Calculated properties

Task: estimate the PBE+D3(BJ) result for a two-dimensional structure of Ga2TeSe [R3m, #160] (2 layers).
Answer: CBM effective mass 0.14 m_e

Task: estimate the PET-OMat-S (machine-learned potential) result for neutral antisite In on the Ga sublattice (In(Ga)) in InGaAl2N4 [I-4, #82] (40-atom cell, from the pure elements).
Answer: formation enthalpy 1.20 eV

Task: estimate the r²SCAN+rVV10 result for Pb on the Sb site (Pb(Sb)) (3-fold site) in antimony trisulfide [C2/m, #12] (1 in 12) (remark: doubtful).
Answer: total spin moment m_s of the cell 0.483 μB and maximum spin magnetic moment on a single atom 0.041 μB

Task: estimate the DFT-PBE result for a neutral O vacancy (site 4 of 5) in HfWO5 [Pm] (28-atom cell).
Answer: average outward movement of the atoms coordinating the defect site 0.248 Å and maximum atomic displacement in the host lattice 1.084 Å

Task: estimate the HSE03 result for a two-dimensional structure of orthorhombic germanium monosulfide [Pnma, #62] (5 layers).
Answer: ionization potential 5.13 eV
Experiment gives GeS (orthorhombic layered, Pnma) an ionisation energy of 5.74 eV (XPS).

Q: What does DFT-PBEsol give for B1 lead sulfide (1 1 0) (12.5 Å film)?
A: The mean distance to the closest neighbouring atom is 2.758 Å, the film thickness t from the outermost nuclear positions is 10.44 Å and the shortest nearest-neighbor distance is 2.740 Å.

Task: estimate the DFT (LDA) result for a two-dimensional structure of vanadium disulfide [P-3m1, #164] (2 layers).
Answer: mean density of states in a window of roughly ±0.2 eV centred on E_F 0.644 states/eV per atom

Task: estimate the DFT (LDA) result for a two-dimensional structure of α-titanium trichloride [R-3, #148] (1 layer).
Answer: E_f -1.85 eV per atom